Computed values

GGA-PBEsol run on chalcopyrite As2MgSi, +3.6% [001]/[100] shear strain (remark: without LO-TO splitting) finished: highest zone-center phonon = 389 cm-1
GGA-PBEsol run on CoCu2In [P4/mmm] finished: volume = 13 Å³/atom
DFT-LDA run on AlGaNP [P3m1] (remark: without LO-TO splitting) finished: highest zone-center phonon = 672 cm-1
rVV10 run on Mo2SSe2Te3W [Cm] finished: lowest optical phonon at the zone centre (negative if imaginary) = 75.99 cm⁻¹
GGA-PBEsol run on PtZn2 [P-3m1] finished: lowest optical phonon at the zone centre (negative if imaginary) = 83.04 cm⁻¹
DFT-LDA run on Mg5SeZn [P4/mmm] finished: density of states within about 0.2 eV of the Fermi level = 0.312 states/eV per atom
GGA-PBEsol run on B1 InP (remark: without LO-TO splitting) finished: highest zone-center phonon = 173 cm-1 [experiment: InP (F-43m): highest zone-centre phonon 304 cm⁻¹ (at room temperature, by Raman scattering, on a single crystal)]
GGA-PBEsol run on Be3CdS6Zn2 [P3m1] finished: lowest optical phonon at the zone centre (negative if imaginary) = 37.61 cm⁻¹, mean electronic relative permittivity = 5.825, mean lattice thermal conductivity at 300 K = 10.50 W/(m K), lattice thermal conductivity across the c axis at 300 K = 13.88 W/(m K), mean lattice thermal conductivity at 300 K with a single isotope of each element = 10.95 W/(m K), long-wavelength refractive index (mean over directions) = 2.413
r²SCAN run on ScNbO4 [I41/a] finished: hole mass (harmonic mean over directions) = 1.848 m_e
HSE run on La3S3SeTe2Tl3 [Cm] finished: volume = 33 Å³/atom
r2SCAN+SOC run on CaPtTe [I4_1md] finished: volume = 25 Å³/atom
DFT-LDA run on Sc2CuSn [P4/mmm] (remark: doubtful: it includes the strain energy of another functional's geometry) finished: formation energy = -0.5 eV/atom
PBEsol+SOC run on Au3SrZn2 [P6/mmm] finished: density of states within about 0.2 eV of the Fermi level = 0.425 states/eV per atom
MACE-MPA-0 (machine-learned potential) run on C6NbSi3Ta2 [P3m1] finished: elastic constant C11 = 267.8 GPa, elastic constant C12 = 147.0 GPa, elastic constant C13 = 120.7 GPa, elastic constant C33 = 275.3 GPa, elastic constant C44 = -19.52 GPa
PET-OMat-S+D3(BJ) (machine-learned potential) run on AgZnAlTe3 [Cm] (remark: without LO-TO splitting) finished: highest zone-center phonon = 333 cm-1
GGA-PBEsol run on Al5As2Sb3 [I-4m2] finished: volume = 27 Å³/atom
r²SCAN run on NbMo2 [Fd-3m] finished: density = 9.223 g/cm³, mean distance to the nearest neighbour = 2.778 Å, lattice constant a = 7.430 Å, mean distance from the Mo site to its 6 nearest neighbours = 2.627 Å
r²SCAN run on Ga3AlN4 [R3m], -1.6% uniaxial strain along [11-20] (remark: without LO-TO splitting) finished: highest zone-center phonon = 790 cm-1
GGA-PBEsol run on As4Li4MgZn3 [P-43m] finished: hole mass (harmonic mean over directions) = 0.151 m_e, shear modulus (Hill average) = 41.57 GPa, Young's modulus (Hill average) = 100.3 GPa, highest zone-centre vibration of the computed cell = 393.8 cm⁻¹, energy of mixing from LiMgAs and LiZnAs in the F-43m structure = 13.02 meV/atom, Poisson's ratio (Hill average) = 0.207
MACE-MPA-0 (machine-learned potential) run on Ba2O6RuSn [P4/mmm] finished: elastic constant C44 = 78.01 GPa, Poisson's ratio (Hill average) = 0.278, longitudinal speed of sound in a polycrystal = 5.885 km/s, transverse speed of sound in a polycrystal = 3.265 km/s, elastic Debye temperature = 448.0 K
r²SCAN run on Li2S2Se2SiZn [C2] (remark: without LO-TO splitting) finished: highest zone-center phonon = 499 cm-1
GGA-PBEsol run on YAlGe [P-62m] finished: volume = 20 Å³/atom [experiment: YAlGe (Cmcm): volume 20.31 Å³/atom (diffraction)]
GGA-PBEsol run on B2TaTi [Amm2] finished: Poisson's ratio (Hill average) = 0.182, longitudinal speed of sound in a polycrystal = 7.473 km/s, transverse speed of sound in a polycrystal = 4.660 km/s, elastic Debye temperature = 693.5 K
revPBE0 run on I6RhTlZn [P312], fixed TlCdRhI6 cell finished: computed smallest direct gap = 2.961 eV
DFT-LDA run on Cd2HgSe3 [Cc] finished: volume = 28 Å³/atom
MACE-MPA-0 (machine-learned potential) run on FeCo2AlC [P4/mmm], +2% biaxial strain in the (100) plane finished: energy relative to the unstrained cell = 10.56 meV/atom, mean in-plane stress, positive in tension = 7.817 GPa
DFT-LDA run on hexagonal BaBr2, +1.5% uniaxial strain parallel to [1-100] finished: energy relative to the unstrained cell = 0.774 meV/atom, uniaxial stress, positive in tension = 0.538 GPa
rVV10 run on S5SeSn3 [P3m1], fixed V3S5Se cell finished: density of states within about 0.2 eV of the Fermi level = 0.386 states/eV per atom
r²SCAN run on CuScSn [P6_3mc], fixed CuTiSn cell (remark: without LO-TO splitting) finished: highest zone-center phonon = 323 cm-1
GGA-PBEsol run on Pr2Co3CuB4 [C222] finished: magnetic moment = 0.4 μB/atom
PET-OMAD-S (machine-learned potential) run on AlTe [Fm-3m], +1.5% uniaxial strain parallel to [001] (remark: without LO-TO splitting) finished: highest zone-center phonon = 170 cm-1
r²SCAN run on MgPd2Sb [Fm-3m] finished: computed band gap = 0.0 eV